DFT results

Co (cobalt) (P6/mmm), (0001)-oriented surface, 8.0 Å film by DFT (LDA) => work function 4.5 eV [expt.: Co (hcp, P63/mmc): work function 5.1 eV ((0001) face, 300 K, photoemission)]
Cd2Zn4SeTe5 (P3m1), neutral V_Te (site 2 of 5), 36-atom cell by DFT-HSE06 => calculated widest gap near the Fermi level 1.206 eV, calculated gap between filled and empty levels 1.206 eV
Ti2NbPd (P4/mmm), (110)-oriented surface, 11.2 Å film by DFT-PBEsol => density of states within about 0.2 eV of the Fermi level 1.279 states/eV per atom
NiCu8Ga6 (R-3), (10-11)-oriented surface, 11.0 Å film by DFT-HSE06 (remark: doubtful: it includes the strain energy of another functional's geometry) => surface energy 1.1 J/m2
AgMnSe2 (R3m), (11-20)-oriented surface, 7.3 Å film by DFT (LDA) (remark: not the ground state) => density of states within about 0.2 eV of the Fermi level 0.401 states/eV per atom, spin polarisation near the Fermi level 40.47 %, largest spin moment on one atom 3.631 μB
Mg5NiZn4 (P4/mmm), (110)-oriented surface, 9.0 Å film by DFT (LDA) (remark: doubtful: the cells may differ in a second way, such as a distortion that only some of them made, so their differences needn't come from the stated change) => work function 4.0 eV
PbSe (lead selenide) (P6_3/mmc), (11-20)-oriented surface, 8.4 Å film by sX-LDA => ionization potential 4.9 eV
InGa2As3 (Pmm2), C_As (site 3 of 4), 8.33% C by DFT-r2SCAN => calculated widest gap near the Fermi level 0.348 eV, calculated gap between filled and empty levels 0.000 eV
Ta2Ru5As (Pbam), Ti substituting for Ta, 1 in 8 by DFT-PBEsol => substitution energy -0.3 eV
PtPd3In4 (R3), neutral Pd_In (next to 6 In, 6 Pd and 1 Pt), 32-atom cell by DFT-HSE06 => density of states within about 0.4 eV of the Fermi level 0.335 states/eV per atom
Sc4Ge2Sb (I-42d), Ga substituting for Sb, 1 in 4 by r2SCAN+SOC (remark: doubtful: it includes the strain energy of another functional's geometry) => substitution energy 0.8 eV
NbMo7 (R-3m), neutral B interstitial, 32-atom cell by DFT-HSE06 => density of states within about 0.4 eV of the Fermi level 0.434 states/eV per atom
BaAg2SnTe2SSe (P1) by DFT-PBEsol => density 5.980 g/cm³, mean distance to the nearest neighbour 2.644 Å, lattice constant a 6.498 Å, lattice constant b 6.597 Å, lattice constant c 6.933 Å, mean distance from S to its 2 nearest neighbours 2.480 Å
BaMnAs2O8 (C2/m), (100)-oriented surface, 8.1 Å film by MGGAC (remark: not the ground state) => largest spin moment on one atom 2.722 μB
Au3In4Sn2 (P-3m1), Zn_Sn, 1 in 8 by optPBE-vdW => density of states within about 0.4 eV of the Fermi level 0.347 states/eV per atom
B2 MnPd, Pb_Mn, 1 in 16 by PET-OMat-S (machine-learned potential) => substitution energy 0.3 eV
MgPbSSe (P2/m), neutral V_S, 32-atom cell by DFT-r2SCAN => mean outward shift of the defect site's first shell of neighbours 0.061 Å, largest shift of a host atom 0.381 Å
Ca4CdAg3 (Im-3m) by PET-OMat-S (machine-learned potential) => shear modulus (Hill average) 15.31 GPa, Young's modulus (Hill average) 39.88 GPa, highest zone-centre vibration of the computed cell 183.4 cm⁻¹, energy of mixing from CaAg and CaCd in the Pm-3m structure 16.24 meV/atom, Poisson's ratio (Hill average) 0.302, longitudinal speed of sound in a polycrystal 3.408 km/s
Ag3SeF2 (Immm) by TM (remark: doubtful: it includes the strain energy of another functional's geometry) => formation energy -0.7 eV/atom
LiSr2RuO6 (I4/m) by DFT-PBEsol (remark: doubtful; without LO-TO splitting) => highest zone-center phonon 735 cm-1
Co7Al12 (P-1), Ge_Al (site 4 of 6), 1 in 24 by DFT-PBEsol => substitution energy 0.0 eV
MgV4O10 (P-1) by DFT-HSE06 => lattice constant a 4.967 Å, lattice constant b 5.290 Å, lattice constant c 7.745 Å
Ru2CuAl3 (P4/nmm) by DFT-PBEsol (remark: without LO-TO splitting) => highest zone-center phonon 377 cm-1
NbWV2S8 (P3m1), neutral O_i, 36-atom cell, from the pure elements by vdW-DF-C09 (remark: doubtful: it includes the strain energy of another functional's geometry) => formation energy -0.5 eV
Mg8Au2Cu4AlGa (P2/m) by HISS => density of states within about 0.4 eV of the Fermi level 0.239 states/eV per atom
LaYSeS (R3m), neutral V_S, 28-atom cell by DFT-PBEsol => density of states within about 0.4 eV of the Fermi level 0.525 states/eV per atom
Fe4B3 (C2/c) by DFT (LDA) => magnetic moment 0.9 μB/atom
MgHfZn2 (Fm-3m) by DFT-PBEsol => density of states within about 0.4 eV of the Fermi level 0.334 states/eV per atom
MgCdZnSe3 (Cm), neutral V_Zn, 36-atom cell by DFT-r2SCAN => net spin moment of the cell 1.997 μB, largest spin moment on one atom 0.245 μB
IrIn2O6 (P4_2/mnm) by MACE-MPA-0 (machine-learned potential) => shear modulus (Hill average) 52.11 GPa, Young's modulus (Hill average) 140.3 GPa, elastic constant C11 180.7 GPa, elastic constant C12 136.2 GPa, elastic constant C13 116.4 GPa, elastic constant C33 285.4 GPa
SnPo (F-43m), (110)-oriented surface, 5.1 Å film by mTASK => ionization potential 4.8 eV
Pt7In (Fm-3m), Pb substituting for In, 1 in 4 by r2SCAN+SOC => density of states within about 0.4 eV of the Fermi level 0.938 states/eV per atom